Simulation summary

Crystal; Space group; Case; Theory; Remark; Result; lab value
BeZnSe2; P-4m2, no. 115; -; r2SCAN meta-GGA; -; "lattice constant a 3.815 Å; lattice constant c 5.466 Å; density 4.850 g/cm³; mean distance to the nearest neighbour 2.309 Å; shortest distance from Zn to its first shell of neighbours 2.428 Å; longest distance from Zn to its first shell of neighbours 2.428 Å"; -
Ti4TaV3Mn2; Amm2, no. 38; +3% uniaxial strain along [100]; r2SCAN meta-GGA; -; "lattice constant a 4.474 Å; lattice constant b 4.289 Å; lattice constant c 15.27 Å; density 7.198 g/cm³; mean distance to the nearest neighbour 2.534 Å; shortest distance from V to its first shell of neighbours 2.457 Å"; -
ordered SiS1.5Se0.5; P1, no. 1; -; r2SCAN+D3(BJ); -; "lattice constant a 5.580 Å; lattice constant b 5.590 Å; lattice constant c 6.263 Å; density 2.528 g/cm³; mean distance to the nearest neighbour 2.156 Å; mean distance from Si to its 4 nearest neighbours 2.168 Å"; -
WGe2; I4/mmm, no. 139; +0.5% uniaxial strain along [110]; r2SCAN meta-GGA; -; "lattice constant a 3.331 Å; lattice constant c 8.172 Å; density 12.06 g/cm³; mean distance to the nearest neighbour 2.668 Å; shortest distance from W to its first shell of neighbours 2.697 Å; longest distance from W to its first shell of neighbours 2.760 Å"; "WGe2 (MoSi2 type, I4/mmm): a = 3.337, c = 8.276 Å (W-rich limit of homogeneity range, quenched from 77 kbar synthesis, X-ray powder diffraction); unstrained WGe2 (MoSi2 type, I4/mmm): density 12.1 g/cm³ (X-ray density, Ge-rich limit of homogeneity range, X-ray powder diffraction)"
Lu3HfPd4; Cm, no. 8; -; r2SCAN meta-GGA; -; "lattice constant a 7.051 Å; lattice constant b 9.005 Å; lattice constant c 5.373 Å; density 11.64 g/cm³; mean distance to the nearest neighbour 2.771 Å; β of the conventional cell 109.2 °"; -
AgZn2I5; P1, no. 1; at 1.5 GPa; r2SCAN meta-GGA; -; "lattice constant a 6.228 Å; lattice constant b 7.131 Å; lattice constant c 7.424 Å; density 5.361 g/cm³; mean distance to the nearest neighbour 2.602 Å; shortest distance from I to its first shell of neighbours 2.537 Å"; -
Mg3ZnO4; P4/nmm; -0.75% biaxial strain in the (001) plane; r2SCAN meta-GGA; -; "lattice constant a 2.961 Å; lattice constant c 16.96 Å; density 4.518 g/cm³; mean distance to the nearest neighbour 2.094 Å; shortest distance from O to its first shell of neighbours 2.093 Å; longest distance from O to its first shell of neighbours 2.152 Å"; -
Al2B3N5; I-4m2, no. 119; at 5 GPa; HSE06 hybrid DFT; -; "lattice constant a 2.718 Å; lattice constant c 19.95 Å; density 3.525 g/cm³; mean distance to the nearest neighbour 1.668 Å; shortest distance from Al to its first shell of neighbours 1.806 Å; longest distance from Al to its first shell of neighbours 1.816 Å"; -
SrSc2O4; Ama2, no. 40; -; r2SCAN meta-GGA; -; "lattice constant a 8.751 Å; lattice constant b 9.475 Å; lattice constant c 5.739 Å; density 3.371 g/cm³; mean distance to the nearest neighbour 2.035 Å; shortest distance from Sr to its first shell of neighbours 2.437 Å"; SrSc2O4 (Pnma): density 4.59 g/cm³
TiZr3SSe7; P3m1; +0.5% biaxial strain in the (0001) plane; HSE06+D3; -; "lattice constant a 3.725 Å; lattice constant c 24.87 Å; density 5.035 g/cm³; mean distance to the nearest neighbour 2.632 Å; shortest distance from Se to its first shell of neighbours 2.584 Å; longest distance from Se to its first shell of neighbours 2.687 Å"; -
Si; Ia-3; +1.2% uniaxial strain along [111]; r2SCAN meta-GGA; -; "lattice constant a 6.660 Å; density 2.526 g/cm³; mean distance to the nearest neighbour 2.319 Å; shortest distance from Si to its first shell of neighbours 2.318 Å; longest distance from Si to its first shell of neighbours 2.405 Å; mean transverse strain -0.215 %"; "Si (Si(III), cI16, Ia-3): a = 6.636 Å (metastable phase made under pressure); Si (Si-III (gamma), cubic, Ia-3): density 2.559 g/cm³ (metastable, after pressure release)"
CaPb2SnTe4; P2/m, no. 10; +1.2% uniaxial strain along [001]; HSE06 hybrid DFT; -; "lattice constant a 7.871 Å; lattice constant b 4.546 Å; lattice constant c 8.008 Å; density 6.660 g/cm³; mean distance to the nearest neighbour 3.212 Å; shortest distance from Pb to its first shell of neighbours 3.262 Å"; -
HfTaIn4; P4/mmm, no. 123; +2% biaxial strain in the (001) plane; r2SCAN meta-GGA; -; "lattice constant a 4.365 Å; lattice constant c 7.230 Å; density 9.871 g/cm³; mean distance to the nearest neighbour 2.934 Å; shortest distance from Ta to its first shell of neighbours 3.086 Å; longest distance from Ta to its first shell of neighbours 3.089 Å"; -
FeCuAl; P4/nmm, no. 129; -; r2SCAN meta-GGA; -; "lattice constant a 2.967 Å; lattice constant c 8.394 Å; density 6.580 g/cm³; mean distance to the nearest neighbour 2.494 Å"; -
Pt5Al3; Cmmm, no. 65; -; r2SCAN meta-GGA; -; "lattice constant a 7.400 Å; lattice constant b 7.953 Å; lattice constant c 3.956 Å; density 15.07 g/cm³; mean distance to the nearest neighbour 2.603 Å"; Pt5Al3 (Pbam): density 15.342 g/cm³ (X-ray)
VCr2; Fd-3m, no. 227; -; r2SCAN meta-GGA; -; "lattice constant a 6.665 Å; density 6.952 g/cm³; mean distance to the nearest neighbour 2.492 Å"; -
dehydroxylated pyrophyllite (Al2Si4O11); -; +1.5% uniaxial strain along [010]; r2SCAN+D3(BJ); -; "lattice constant a 5.173 Å; lattice constant b 5.264 Å; lattice constant c 9.365 Å; density 2.596 g/cm³; mean distance to the nearest neighbour 1.631 Å; shortest distance from Si to its first shell of neighbours 1.611 Å"; Al2Si4O11 (P-1): a = 5.191 Å (powder X-ray diffraction, on the paper's own axes)
Nb3Rh; Pm-3n; -; r2SCAN meta-GGA; -; "lattice constant a 5.145 Å; density 9.304 g/cm³; mean distance to the nearest neighbour 2.649 Å"; a = 5.115 Å (A15, quenched from 1000 C, X-ray diffraction)
InGa2AlP4; P-42m, no. 111; -0.5% biaxial strain in the (001) plane; r2SCAN meta-GGA; -; "lattice constant a 5.534 Å; lattice constant c 5.606 Å; density 3.919 g/cm³; mean distance to the nearest neighbour 2.391 Å; shortest distance from In to its first shell of neighbours 2.508 Å; longest distance from In to its first shell of neighbours 2.508 Å"; -
ordered W0.25Mo0.75Se2; P-6m2, no. 187; +0.75% uniaxial strain along [11-20]; r2SCAN+D3(BJ); -; "lattice constant a 3.302 Å; lattice constant c 26.03 Å; density 7.422 g/cm³; mean distance to the nearest neighbour 2.524 Å; shortest distance from Mo to its first shell of neighbours 2.522 Å; longest distance from Mo to its first shell of neighbours 2.529 Å"; -
TiNb2Ru; F-43m, no. 216; at 9 GPa; r2SCAN meta-GGA; -; "lattice constant a 6.277 Å; density 8.989 g/cm³; mean distance to the nearest neighbour 2.718 Å; mean distance from the Nb site to its 8 nearest neighbours 2.718 Å"; -
In4AlGaN6; Pm, no. 6; +1% uniaxial strain along [100]; HSE06 hybrid DFT; -; "lattice constant a 5.951 Å; lattice constant b 3.368 Å; lattice constant c 8.301 Å; density 6.388 g/cm³; mean distance to the nearest neighbour 2.016 Å; shortest distance from N to its first shell of neighbours 1.904 Å"; -
Pb7SnS8; P4/mmm, no. 123; -; r2SCAN meta-GGA; -; "lattice constant a 5.961 Å; lattice constant c 11.92 Å; density 7.155 g/cm³; mean distance to the nearest neighbour 2.965 Å"; -
Sc3Cu2Zn; P4/mmm, no. 123; -; r2SCAN meta-GGA; -; "lattice constant a 3.251 Å; lattice constant c 9.910 Å; density 5.190 g/cm³; mean distance to the nearest neighbour 2.811 Å; shortest distance from Cu to its first shell of neighbours 2.790 Å; longest distance from Cu to its first shell of neighbours 2.827 Å"; -
Sc2Ru3Sn; C2/m; -; r2SCAN meta-GGA; -; "lattice constant a 7.878 Å; lattice constant b 4.551 Å; lattice constant c 5.432 Å; density 8.729 g/cm³; mean distance to the nearest neighbour 2.709 Å; mean distance from Ru to its 8 nearest neighbours 2.763 Å"; -
N3Cl; Cmc2_1, no. 36; at 2 GPa; HSE06+D3; -; "lattice constant a 5.484 Å; lattice constant b 11.38 Å; lattice constant c 4.017 Å; density 2.053 g/cm³; mean distance to the nearest neighbour 1.303 Å; shortest distance from Cl to its first shell of neighbours 1.716 Å"; -
InAlWO6; P-31c; -; r2SCAN meta-GGA; -; "lattice constant a 4.982 Å; lattice constant c 9.186 Å; density 7.091 g/cm³; mean distance to the nearest neighbour 1.932 Å; shortest distance from Al to its first shell of neighbours 1.897 Å; longest distance from Al to its first shell of neighbours 1.897 Å"; -
Mn3N; P-6m2; -; DFT (PBEsol); -; "lattice constant a 2.555 Å; lattice constant c 6.329 Å; density 8.303 g/cm³; mean distance to the nearest neighbour 2.052 Å"; -
CaCu2SiS4; I-42m, no. 121; -; r2SCAN meta-GGA; -; "lattice constant a 5.876 Å; lattice constant c 9.073 Å; density 3.429 g/cm³; mean distance to the nearest neighbour 2.257 Å"; -
Ti6HfNb2In3; Cmmm, no. 65; +1.2% biaxial strain in the (001) plane; r2SCAN meta-GGA; -; "lattice constant a 4.838 Å; lattice constant b 14.46 Å; lattice constant c 6.466 Å; density 7.311 g/cm³; mean distance to the nearest neighbour 2.848 Å; shortest distance from Ti to its first shell of neighbours 2.800 Å"; -
Ag3SnF7; Cm, no. 8; at 8 GPa; DFT (PBEsol); doubtful; "lattice constant a 7.522 Å; shortest distance from Ag to its first shell of neighbours 2.316 Å; longest distance from Ag to its first shell of neighbours 2.529 Å"; -
GaAl2P3; I-4m2; +1.2% uniaxial strain along [001]; r2SCAN meta-GGA; -; "lattice constant a 3.853 Å; lattice constant c 16.57 Å; density 2.925 g/cm³; mean distance to the nearest neighbour 2.369 Å; shortest distance from Al to its first shell of neighbours 2.368 Å; longest distance from Al to its first shell of neighbours 2.372 Å"; -